Simulation summary

Within PET-OMat-S (machine-learned potential), CSi2 in #156 is found to have a bulk modulus B of 130 GPa.

Within GLLB-SC, the indium aluminum antimonide InAlSb2 in #122 (+1% biaxial strain in the (001) plane) is found to have a calculated bandgap of 1.1 eV.

L12 Pt3Mn in #221 was studied in r2SCAN, where its mean atomic volume equals 15 Å³/atom. In the lab, it shows a volume of 14.83 Å³/atom (diffraction).

Sb4SeTe5 in #12 (-1% uniaxial strain along [100]) was studied in LDA, where its strain energy per atom equals 0.399 meV per atom and its applied uniaxial stress (σ > 0 for tension) equals -0.411 GPa.

the tin carbide SnC in #194 was studied in PET-OMat-S+D3(BJ) (machine-learned potential), where its E_f equals 1.3 eV atom⁻¹.

the hafnium zirconium oxide Hf3ZrO8 in #25 (+1.6% biaxial strain in the (001) plane) was studied in PBE, where its calculated E_g^dir equals 4.212 eV.

Within PBEsol, the tin nitride Sn3N4 in #159 (remark: doubtful) is found to have an E_f of 0.2 eV atom⁻¹.

TiPt7Si5Ge3 in Pm (+2.25% uniaxial strain along [100]) was studied in PBEsol, where its a-axis length equals 6.184 angstrom, its cell parameter along the b axis equals 3.604 angstrom, its lattice parameter c equals 11.15 angstrom, its mass per unit volume equals 11.84 g/cc, its mean NN distance equals 2.463 angstrom and its minimum first-shell distance around Pt equals 2.385 angstrom.